{"formula": "BeGe2F6", "sg": "C2", "xc": "r2SCAN+rVV10", "magnetic moment [μB per atom]": 0.00}
{"formula": "Pt3Ga2Al4", "sg": "P-3m1", "xc": "DFT-r2SCAN", "α_sol (flat surface) [%]": 19, "localised surface plasmon Q factor (−ε1/ε2) for 800 nm light": 3.21, "optical reflectance for 800 nm light [%]": 90, "T_vis (daylight, 10 nm thick film) [%]": 53}
{"formula": "Li5Cd3", "sg": "P63/mcm", "xc": "r2SCAN, from the optical spectrum", "plasma frequency ωp of the free electrons [eV]": 5.48}
{"formula": "NiHfS2", "sg": "P3m1", "case": "temperature: 600, doping: 21", "xc": "a relaxation time of 10 fs in r2SCAN with spin-orbit coupling", "maximum n-type power factor at 600 K (τ = 10 fs) [μW/(cm K²)]": 72.8, "(S²σ)_max for hole doping (CRTA, τ = 10 fs, T = 600 K) [μW/(cm K²)]": 11.8}
{"formula": "Ba2PdTiO6", "sg": "Fm-3m", "xc": "DFT-r2SCAN", "effective mass of electrons [m_0]": 0.38}
{"formula": "LiTi3P4", "sg": "R-3m", "xc": "linear response in PBEsol", "electron-phonon coupling constant λ": 0.51}
{"formula": "MgZnP2", "sg": "P4/mmm", "xc": "r2SCAN, from the optical spectrum", "plasma frequency ωp of the free electrons [eV]": 6.58}
{"formula": "LaCo3Ni2", "sg": "P6/mmm", "xc": "DFT-r2SCAN", "ΔEf [eV per atom]": -0.04}
{"formula": "BaZrF6", "sg": "Cmme", "xc": "DFT-HSE06", "theoretical band gap [eV]": 8.72}
{"formula": "tungsten(VI) dichloride dioxide (WO2Cl2)", "sg": "Pmc21", "xc": "DFT-HSE06", "theoretical Eg^dir [eV]": 3.27, "measured": "WO2Cl2 (Cc): band gap = 2.8 eV (UV-vis diffuse reflectance)"}
{"formula": "Mg2RuH6", "sg": "R-3", "xc": "DFT-HSE06", "theoretical band gap [eV]": 4.57}
{"formula": "Hf2Zr2CN3", "sg": "R-3m", "xc": "DFT-r2SCAN", "α_sol (flat surface) [%]": 23, "localised surface plasmon Q factor (−ε1/ε2) for 800 nm light": 6.10, "optical reflectance for 800 nm light [%]": 94, "T_vis (daylight, 10 nm thick film) [%]": 76, "polarization contrast in reflectance at 800 nm [points]": 3, "ωp,mid/ωp,max (principal values)": 1}
{"formula": "TcSn2", "sg": "I4/m", "xc": "DFT-r2SCAN", "formation energy with respect to competing phases [meV/atom]": 6, "density of states at the Fermi level [per eV per atom]": 0.40}
{"formula": "YRhGeH2", "sg": "P63/mmc", "xc": "DFT-r2SCAN", "ΔEf [eV per atom]": -0.74}
{"formula": "BST50 (BaSrTi2O6)", "sg": "Amm2", "xc": "r2SCAN+rVV10", "ΔEf [eV per atom]": -3.51}
{"formula": "Na3RhSi", "sg": "P-6m2", "xc": "DFT-r2SCAN", "ΔEf [eV per atom]": -0.18}
{"formula": "K3SbS3", "sg": "R3m", "xc": "DFT-r2SCAN", "theoretical band gap [eV]": 3.02}
{"formula": "ReAlSi", "sg": "C2", "xc": "r2SCAN+rVV10", "hole effective mass in the heaviest direction [m_0]": 13, "VB1–VB2 splitting at the VBM [eV]": 0.89, "smallest splitting between the lowest and next conduction bands near the conduction band minimum [eV]": 0.49, "smallest energy separation to the next band among states near the valence band maximum [eV]": 0.80, "average effective mass of the heavier carrier [m_0]": 0.52, "electron–hole directional contrast": 29.5}
{"formula": "Sn3Si", "sg": "F-43m", "xc": "DFT-r2SCAN", "density [g/cm3]": 5.11, "formation energy with respect to competing phases [meV/atom]": 123, "atomisation energy per atom [eV per atom]": 3.46, "density of states at the Fermi level [per eV per atom]": 0.03}
{"formula": "YCF2", "sg": "R-3m", "xc": "r2SCAN+D4", "ΔEf [eV per atom]": -2.89}
{"formula": "Si3H2Se", "sg": "C2/m", "xc": "r2SCAN+rVV10", "magnetic moment [μB per atom]": 0.00}
{"formula": "BaCa2PbH2", "sg": "P-3m1", "xc": "DFT-r2SCAN", "magnetic moment [μB per atom]": 0.00}
{"formula": "SrAg4Sb2", "sg": "R-3m", "xc": "vdW-DF-cx", "density [g/cm3]": 8.01, "formation energy with respect to competing phases [meV/atom]": 19, "density of states at the Fermi level [per eV per atom]": 0.17}
{"formula": "RbBe2F5", "sg": "P321", "xc": "r2SCAN+rVV10", "magnetic moment [μB per atom]": 0.00}